Simulation summary

At the PBE+D3(BJ) level, Hf2VS6 [C2/m] (+1.2% biaxial strain in the (010) plane) shows a mean density of states in a window of roughly ±0.2 eV centred on E$_F$ of 0.459 states/eV per atom, a spin polarization near E$_F$ of 94.75 %, a maximum local spin moment of 1.002 μ_B, an E$_{strained}$ − E$_{unstrained}$ of 1.505 meV per atom and an average in-plane stress (σ$_{xx}$ + σ$_{yy}$)/2 (tensile > 0) of 1.133 GPa.
When MgZnO2 (alloy, P63mc) is measured, the band gap is 4.5 eV (film). According to GW (G0W0@PBE), MgZnO2 [P-4m2] (-1.2% biaxial strain in the (100) plane) has a calculated E$_g$ (direct) of 3.613 eV.
As measured, unstrained HfO2 (monoclinic, P21/c) has a smallest direct gap of 5.61 eV (powder, 300 K, diffuse reflectance). According to TASK, HfO2 [P42/nmc] (+2% uniaxial strain along [001], other dimensions held) has a calculated E$_g$ (direct) of 6.101 eV.
According to DFT (PBE), L12 CuPt$_3$ has an a-axis length of 3.894 Å, a density of 18.24 g/cm^3 and an average nearest-neighbor distance of 2.754 Å.